First-principles data

## stannite-type CoCu2S4Si
r²SCAN results
unit-cell parameter a: 5.185 Å
lattice parameter c: 10.43 Å
density: 4.054 g cm⁻³
average nearest-neighbor distance: 2.203 Å
shortest S nearest-neighbour distance: 2.155 Å
longest S bond length in the first coordination shell: 2.301 Å
measured: a = 5.269, c = 10.336 Å (295 K, powder XRD), density = 3.96 g/cm³ (tetragonal, calculated from X-ray cell)

## Ge2Si2TiZr (F222), biaxially strained by +1.5% in the (001) plane, cell otherwise fixed
GGA-PBEsol results
average DOS within approximately ±0.2 eV of the Fermi level: 0.363 states/eV per atom
E_strained − E_unstrained: 6.674 meV/atom
average in-plane normal stress (+ tensile, − compressive): 4.234 GPa

## ErVO4 (I41/amd)
PBE+U results
unit-cell parameter a: 7.151 Å
lattice parameter c: 6.319 Å
measured: a = 7.103, c = 6.305 Å (zircon)

## L10-ordered GaMn, biaxially strained by +1.5% in the (001) plane
GGA-PBE results
volume per atom: 13.6 A^3/atom

## C3PbSi2 (P3m1)
PET-OMat-S (machine-learned potential) results
volume per atom: 13.0 A^3/atom

## Te5Zr (Cmcm)
HSE03 results
remark: doubtful: the step to a band edge, which was taken from another method's bands, may not hold here
calculated Eg: 0.00 eV
measured: band gap = 0.01 eV (orthorhombic Cmcm, single crystal, 2 K, magneto-optical transmission)

## AlHfN3Ti3 (P-3m1), uniaxially strained by +3.6% along [0001]
DFT-LDA results
unit-cell parameter a: 2.972 Å
lattice parameter c: 24.34 Å
density: 6.974 g cm⁻³
average nearest-neighbor distance: 2.195 Å
shortest Ti nearest-neighbour distance: 2.055 Å
longest Ti bond length in the first coordination shell: 2.129 Å

## Ba2O6TiZr (P4/mmm), biaxially strained by +2% in the (100) plane
PET-MAD-S 1.6 (machine-learned potential) results
volume per atom: 14.2 A^3/atom

## LaSe4V (P-6m2)
HSE results
net spin moment: 0.33 μ_B/atom

## wurtzite AsIn (P63mc), biaxially strained by +1.2% in the (11-20) plane
GFN1-xTB (tight binding) results
lowest ω_opt(Γ) (< 0 if imaginary): 17.41 cm-1

## Cd5HgS3Se3 (Cm), biaxially strained by +3% in the (001) plane
GGA-PBEsol results
average electron effective mass: 0.05 m_e

## CuGaSb2Se5 (P3m1)
PW91 results
remark: doubtful: it includes the strain energy of another functional's geometry
enthalpy of formation: -0.24 eV atom⁻¹

## A15 AsV3 (Pm-3n), biaxially strained by +0.5% in the (110) plane
GGA-PBE results
lowest ω_opt(Γ) (< 0 if imaginary): 142.5 cm-1

## B2Co2CrTa (P-62m)
GGA-PBE results
maximum spin magnetic moment on a single atom: 0.960 μB

## Sc4YN5 (R-3m)
r²SCAN results
lowest ω_opt(Γ) (< 0 if imaginary): 114.4 cm-1

## MoN2Ta (P-6m2), 6 GPa
r2SCAN+rVV10 results
average DOS within approximately ±0.2 eV of the Fermi level: 0.379 states/eV per atom